DFT results

K2O2 (space group Cmce); r²SCAN; lattice parameter along the a axis 6.706 Å; lattice parameter b 6.966 Å; c 6.476 Å [experiment: a = 6.736, b = 7.001, c = 6.479 Å (diffraction, on the paper's own axes)]